Computed values

## tetragonal Y2BeAl2O7 (P-421m)
r²SCAN+U ΔSCF, scaled to measurement results
estimated energy of the first Ce³⁺ 4f–5d absorption band: 3.16 eV

## rhombohedral LaMgSiPS6 (R3)
r²SCAN+U ΔSCF, scaled to measurement results
estimated energy of the first Ce³⁺ 4f–5d absorption band: 2.66 eV

## tetragonal SrLa2Sc2Al2SiO12 (I41/acd)
r²SCAN+U ΔSCF, scaled to measurement results
estimated energy of the first Ce³⁺ 4f–5d absorption band: 2.60 eV

## Ba2CaO2F2 (I4/mmm)
r²SCAN+U ΔSCF, scaled to measurement results
estimated energy of the first Ce³⁺ 4f–5d absorption band: 2.52 eV

## rhombohedral LiCaMg3N3 (R3m)
r²SCAN+U ΔSCF, scaled to measurement results
estimated energy of the first Ce³⁺ 4f–5d absorption band: 1.85 eV

## Ba4Nb2O9 (P63/m)
r²SCAN+U ΔSCF, scaled to measurement results
estimated energy of the first Ce³⁺ 4f–5d absorption band: 3.06 eV

## LaYI4Br2 (C2)
r²SCAN+U ΔSCF, scaled to measurement results
estimated energy of the first Ce³⁺ 4f–5d absorption band: 3.24 eV

## orthorhombic Sr3Al2N4 (Pnna)
r²SCAN+U ΔSCF, scaled to measurement results
estimated energy of the first Ce³⁺ 4f–5d absorption band: 2.27 eV

## triclinic LaLuB2O6 (P-1)
r²SCAN+U ΔSCF, scaled to measurement results
estimated energy of the first Ce³⁺ 4f–5d absorption band: 3.32 eV

## monoclinic SrCaSiO4 (P21/c), site: Sr
PBEsol ΔSCF, scaled to measurement results
estimated energy of the first Ce³⁺ 4f–5d absorption band: 3.87 eV

## monoclinic Ca2SiS4 (P21)
PBEsol ΔSCF, scaled to measurement results
estimated energy of the first Ce³⁺ 4f–5d absorption band: 3.01 eV

## orthorhombic SrLu2O4 (Pnma)
r²SCAN+U ΔSCF, scaled to measurement results
estimated energy of the first Ce³⁺ 4f–5d absorption band: 2.61 eV

## orthorhombic BaLuHO2 (Imma)
r²SCAN+U ΔSCF, scaled to measurement results
estimated energy of the first Ce³⁺ 4f–5d absorption band: 1.90 eV

## tetragonal CsNa2Ba2H5I2 (I4/mmm)
r²SCAN+U ΔSCF, scaled to measurement results
estimated energy of the first Ce³⁺ 4f–5d absorption band: 2.91 eV

## monoclinic Rb3Sr2NbO6 (C2/m)
r²SCAN+U ΔSCF, scaled to measurement results
estimated energy of the first Ce³⁺ 4f–5d absorption band: 2.23 eV

## monoclinic Rb5Gd2Sc3O10 (P2/c)
r²SCAN+U ΔSCF, scaled to measurement results
estimated energy of the first Ce³⁺ 4f–5d absorption band: 1.90 eV

## δ-Gd2Si2O7 (Pnma)
PBEsol ΔSCF, scaled to measurement results
estimated energy of the first Ce³⁺ 4f–5d absorption band: 3.79 eV

## CsBaI3 (Pnma)
r²SCAN+U ΔSCF, scaled to measurement results
estimated energy of the first Ce³⁺ 4f–5d absorption band: 3.30 eV

## tetragonal Gd3Si6N11 (P4bm)
r²SCAN+U ΔSCF, scaled to measurement results
estimated energy of the first Ce³⁺ 4f–5d absorption band: 2.47 eV

## orthorhombic BaInI3 (Pnma)
r²SCAN+U ΔSCF, scaled to measurement results
estimated energy of the first Ce³⁺ 4f–5d absorption band: 3.08 eV

## CaBPO5 (P3121)
r²SCAN+U ΔSCF, scaled to measurement results
estimated energy of the first Ce³⁺ 4f–5d absorption band: 4.30 eV

## Lu2SCl4 (P-1)
r²SCAN+U ΔSCF, scaled to measurement results
estimated energy of the first Ce³⁺ 4f–5d absorption band: 3.31 eV

## tetragonal SrCa3Lu8O16 (P-4m2)
r²SCAN+U ΔSCF, scaled to measurement results
estimated energy of the first Ce³⁺ 4f–5d absorption band: 3.53 eV

## monoclinic CaY(BO3)(CO3) (P2/c)
PBEsol ΔSCF, scaled to measurement results
estimated energy of the first Ce³⁺ 4f–5d absorption band: 3.57 eV

## tetragonal Ba2AcAlO5 (I4/mcm)
r²SCAN+U ΔSCF, scaled to measurement results
remark: in a strongly distorted host
estimated energy of the first Ce³⁺ 4f–5d absorption band: 3.75 eV

## KNa2Ba2H5Br2 (I4/mmm)
r²SCAN+U ΔSCF, scaled to measurement results
estimated energy of the first Ce³⁺ 4f–5d absorption band: 3.19 eV

## tetragonal LiBaMgGaSiN4 (I-4), site: Ba1
r²SCAN+U ΔSCF, scaled to measurement results
estimated energy of the first Ce³⁺ 4f–5d absorption band: 1.86 eV

## BaMg3GeN4 (P-1)
r²SCAN+U ΔSCF, scaled to measurement results
estimated energy of the first Ce³⁺ 4f–5d absorption band: 2.39 eV

## YAl2BO6 (P21/c)
PBEsol ΔSCF, scaled to measurement results
estimated energy of the first Ce³⁺ 4f–5d absorption band: 3.82 eV